First-principles data

formula	space group	system	measured	functional	remark	volume per atom [Å³ per atom]
Pb4SSe3	P4/mmm	-	-	PET-MAD-S 1.6 (machine-learned potential)	-	28.9
NbW7	C2/m, #12	-	-	PET-OMat-S (machine-learned potential)	-	16.4
Si2GeO6	C222, #21	+0.75% isotropic strain within the (001) plane	-	SevenNet-l3i5 (machine-learned potential)	-	15.0
Mg3P2	Pn-3m	-	volume 20.75 Å³/atom (diffraction)	PBE	-	21.8
BiAuLi2	F-43m, #216	-	volume 18.38 Å³/atom (diffraction)	r²SCAN	-	19.2
Pb4Mg4S7Se	Cm	-1% biaxial strain in the (100) plane	-	PBEsol	-	26.6
kyanite (Al2SiO5)	-	-	volume 9.14 Å³/atom (diffraction)	PBEsol	-	9.3
tetragonal rutile SnO2	-	-3% isotropic strain within the (001) plane	unstrained SnO2 (P42/mnm): volume 11.92 Å³/atom (diffraction)	RPBE	-	12.4
ordered AlW0.5Mo0.5	C2/m, #12	-1% isotropic strain within the (001) plane	-	r²SCAN	-	14.9
MgZn2Br6	P-3m1, #164	-	-	WC	doubtful: it relaxed to a cell whose proportions differ from the given one's by over 8%	26.1
ordered Ga0.75Al0.25N	P-43m, #215	+1% isotropic strain within the (110) plane	-	GFN1-xTB (tight binding)	-	12.9
ordered Cs0.5Na0.5F	P4/mmm, #123	-	-	PBE	-	22.9
Sn2PdCu3Ag2	Pm, #6	-	-	LDA	-	15.1
Hg2O	Pn-3m, #224	-	-	PBEsol	-	22.7
BiAgO2	P4mm, #99	-	-	PBE+D3(BJ)	-	15.2
rock-salt MnTe	Fm-3m, #225	-	volume 26.73 Å³/atom (diffraction)	PBE	not the ground state	23.7
Ca3AsPO8	R3m, #160	+1% uniaxial strain parallel to [11-20]	-	PBEsol	-	12.0
blue gold (In2Au)	-	-	volume 22.91 Å³/atom (diffraction)	LDA	-	22.6
GaCuLa2	P4/mmm, #123	-	-	PBE	-	25.7
ordered Ge2.5Si0.5N4	F-43m, #216	-3% isotropic strain within the (001) plane	-	PBE	-	9.6
wurtzite InAs	P63mc	+1.5% biaxial strain in the (0001) plane	unstrained InAs (F-43m): volume 27.79 Å³/atom (diffraction)	PET-OMAD-S (machine-learned potential)	-	28.9
NbTiO4	I-4m2, #119	+0.75% uniaxial strain parallel to [100]	-	PBE	-	12.6
VNbO4	P-421m	no spin	-	PBE	-	11.0
Al9Co8Ti13	R3m, #160	-	-	PBE	-	14.3
Ta2NaLaO7	I-4m2, #119	-	-	PBE	-	15.1
Ni3CoGeSi3	Pm, #6	+1% isotropic strain within the (010) plane	-	LDA	-	11.7
Ga8N5P3	P3m1, #156	-	-	PET-OMat-S (machine-learned potential)	-	14.8
Hg3Cd3SeTe5	Cm, #8	+2% uniaxial strain parallel to [100]	-	PBEsol	-	33.7
cubic TiBaO3	Pm-3m, #221	+1.2% isotropic strain within the (111) plane	unstrained TiBaO3 (Pm-3m): volume 13.61 Å³/atom (diffraction)	rSCAN	-	13.1
Si2GeSn	Pmm2	+3% uniaxial strain along [001]	-	PBEsol	-	24.2
Rh3Fe2Dy8B12	C2/m, #12	-	-	PBE	-	14.2
rock-salt CsH	Fm-3m	-	volume 32.40 Å³/atom (diffraction)	PBE+D3(BJ)	-	31.6